Simulation summary

At the HSE06@PBE level, orthorhombic ordered AlP$_{0.25}$Sb$_{0.75}$ in No. 25 (under biaxial strain of -1% in the (001) plane) shows a calculated smallest direct gap of 1.247 eV.
According to DFT-PBEsol, triclinic scandium tantalate in No. 2 (uniaxial strain ε = +1.5% along [100]) has a lowest optical phonon at the zone centre (negative if imaginary) of 119.6 cm⁻¹, a mean electronic relative permittivity of 5.456 and a long-wavelength refractive index (mean over directions) of 2.336.
At the DFT-PBEsol level, Hf2ZrTiO8 in P-42m (+0.75% biaxial strain in the (001) plane) shows an energy relative to the unstrained cell of 1.652 meV/atom and a mean in-plane stress, positive in tension of 3.235 GPa.
According to rev-vdW-DF2, B6N5P in Cm (-1.5% biaxial strain in the (001) plane) (remark: doubtful: a label or description may not fit the structure that was computed) has a volume of 10.9 Å³/atom.
According to DFT-PBE, rhombohedral ScBiO$_3$ in No. 155 has a formation energy of -2.26 eV/atom.
According to DFT-PBEsol, tetragonal Sn$_3$Se$_2$Te in No. 139 (under biaxial strain of +1% in the (100) plane) has an energy relative to the unstrained cell of 1.566 meV/atom and a mean in-plane stress, positive in tension of 0.807 GPa.
At the PBE+D3(BJ) level, Ga8Se7S in P3m1 (-1.2% biaxial strain in the (0001) plane) shows a mean electron effective mass of 0.14 m_e.
According to PBE+D3(BJ), orthorhombic aluminum antimonide in No. 63 has a density of states within about 0.2 eV of the Fermi level of 0.341 states/eV per atom and an energy relative to the zinc blende structure of 109.9 meV/atom.
At the HSE06@PBE level, chalcopyrite MgSiP2 in I-42d shows a calculated band gap of 1.93 eV. In the lab, it shows a band gap of 2.2 eV.
According to optB88-vdW, trigonal NbTa$_2$ReTe$_8$ in No. 156 has a formation energy of -0.25 eV/atom.
According to DFT-PBE, a free-standing 2D crystal of TaWTe$_4$ (both in-plane lattice constants changed by +3%) has a density of states within about 0.2 eV of the Fermi level of 0.639 states/eV per atom, an energy relative to the unstrained cell of 15.75 meV/atom and a mean in-plane stress, positive in tension of 2.281 N/m.
At the DFT-PBEsol level, orthorhombic antimony trioxide in No. 56 (under biaxial strain of +3% in the (001) plane) shows a hole mass (harmonic mean over directions) of 1.015 m_e and a mean in-plane stress, positive in tension of 2.051 GPa.
According to DFT-PBEsol, rhombohedral GeSb$_2$Se$_2$Te$_2$ in No. 160 has a volume of 26.4 Å³/atom.
According to DFT (LDA), orthorhombic CoCuSn$_2$ in No. 58 has a density of states within about 0.2 eV of the Fermi level of 0.613 states/eV per atom.
At the DFT-PBE level, B2AsSb in P3m1 shows a volume of 16.1 Å³/atom.
According to DFT (LDA), PdNi in R-3m has a lattice constant a of 2.626 Å, a lattice constant c of 12.38 Å, a density of 11.13 g/cm³ and a mean distance to the nearest neighbour of 2.560 Å.